At the r²SCAN+D3(BJ)-ATM level, tetragonal LiAgSc2S4 (space group I-4) shows a lowest optical phonon at the zone centre (negative if imaginary) of 51.23 cm⁻¹, a mean electronic relative permittivity of 5.191, a long-wavelength refractive index (mean over directions) of 2.278 and a birefringence (extraordinary less ordinary index) of 0.006.

At the GAM level, RbICl2 (space group P63/mmc) shows a mean electronic relative permittivity of 2.546, a long-wavelength refractive index (mean over directions) of 1.596 and a birefringence (extraordinary less ordinary index) of 0.434.

According to HSE, tetragonal TiPt3 (space group I4/mmm) has a lowest optical phonon at the zone centre (negative if imaginary) of 103.3 cm⁻¹.

According to GGA-PBEsol, orthorhombic RbCa2Cl5 (space group Immm) (at a pressure of 4.5 GPa) has a static dielectric constant of 6.7.

According to GGA-PBEsol, β-Ga2O3 (space group C2/m) (+2.4% biaxial strain in the (100) plane, other dimensions held) has an energy relative to the unstrained cell of 14.35 meV/atom and a mean in-plane stress, positive in tension of 8.597 GPa.

At the PET-OMAD-S (machine-learned potential) level, Co2N (space group Pnnm) (+5.4% shear strain between [001] and [100]) (remark: without LO-TO splitting) shows a highest zone-center phonon frequency of 656 cm-1.

At the SCAN level, cubic Zr3GeO8 (space group P-43m) shows a volume of 10.8 Å³/atom. In the lab, Zr3GeO8 (I-42m) shows a volume of 10.91 Å³/atom (diffraction).

According to PBEsol+DMFT, La2RhC (space group Immm) has a largest lasting moment of a d shell in the paramagnet of 0.053 μB, a largest instantaneous moment of a d shell of 1.272 μB and a mass enhancement of the quasiparticles of 1.029.